Calculated properties

formula; space group; system; functional; remark; result; measured
CuPt-type InGaP₂; -; +1.5% isotropic strain within the (0001) plane; GFN1-xTB (tight binding); without LO-TO splitting; top optical phonon 336 cm⁻¹; unstrained InGaP2 (alloy, F-43m): highest zone-centre phonon = 372 cm⁻¹ (infrared transmission)
Pb₂F₃Cl; R3m; -; r2SCAN; -; "mean electronic relative permittivity 3.423; long-wavelength refractive index (mean over directions) 1.850; birefringence (extraordinary less ordinary index) 0.019"; -
Mg₂GeSiO₆; R3; -; PBEsol; -; mean electron mass 0.38 electron masses; -
BaLi₂Se₂; I4/mmm; -; PBE; -; "density 4.410 g/cm³; mean distance to the nearest neighbour 2.754 Å; lattice constant a 4.146 Å; lattice constant c 13.54 Å; mean distance from the Li site to its 4 nearest neighbours 2.575 Å"; -
CoAg; Pm3̄m; -; r2SCAN; -; net moment 1.0 μB per atom; -
Ta2O5; Cmmm; +3% uniaxial strain along [001]; PBE; -; theoretical band gap 2.1 eV; unstrained Ta2O5 (phase not stated): band gap = 3.9 eV
rock-salt HfN; Fm-3m; -; rev-vdW-DF2; -; "density of states within about 0.2 eV of the Fermi level 0.305 states/eV per atom; mean Fermi velocity 10.78 10⁵ m/s"; -
Zn₂SbBr; P3m1; -; PBE+D3(BJ); without LO-TO splitting; top optical phonon 224 cm⁻¹; -
Nb₂Ru₄CuAl₃; Amm2; +1.6% isotropic strain within the (010) plane; PET-MAD-S 1.6 (machine-learned potential); -; volume 15 Å³ per atom; -
LiGdOS; P4/nmm; -1% biaxial strain in the (001) plane; PBE; -; "largest spin moment on one atom 6.770 μB; energy relative to the unstrained cell 1.943 meV/atom; mean in-plane stress, positive in tension -1.755 GPa"; -
bcc molybdenum; -; -; r2SCAN; -; volume 16 Å³ per atom; volume = 15.57 Å³/atom (diffraction)
BaSrZr₂O₆; P4/mmm; 2 GPa; PBE; -; volume 15 Å³ per atom; -